Computed values

According to DFT-PBEsol, ilmenite-type zinc tin trioxide has an elastic stiffness c33 of 213.3 GPa and an elastic stiffness c44 of 27.62 GPa.
According to DFT-PBE, YIn2N3 in P-3m1 has an elastic stiffness c33 of 292.5 GPa, an elastic stiffness c44 of 70.95 GPa, a Poisson's ratio νH in the Hill approximation of 0.271, a polycrystalline longitudinal sound velocity of 6.051 km/s, a speed of sound (shear waves, polycrystal) of 3.391 km/s and a θD from the mean sound velocity of 470.8 K.
Measurements on Pb (Fm-3m) find a longitudinal speed of sound of 2.16 km/s (polycrystal, 295 K), a transverse speed of sound of 700 m/s (293 K) and a Debye temperature of 86 K (bulk metal). Measurements on Pb (fcc, Fm-3m) find a Poisson's ratio of 0.44 (298 K). According to DFT-PBEsol, hcp metallic lead in P63/mmc, hexagonal has an elastic stiffness c33 of 60.08 GPa, an elastic stiffness c44 of 7.95 GPa, a Poisson's ratio νH in the Hill approximation of 0.390, a polycrystalline longitudinal sound velocity of 2.304 km/s, a speed of sound (shear waves, polycrystal) of 0.978 km/s and a θD from the mean sound velocity of 106.0 K.
According to DFT (LDA), BaCa2Sb2 in P-3m1, trigonal (in the BaCa2Bi2 lattice) has an elastic stiffness c33 of 38.13 GPa and an elastic stiffness c44 of 23.71 GPa.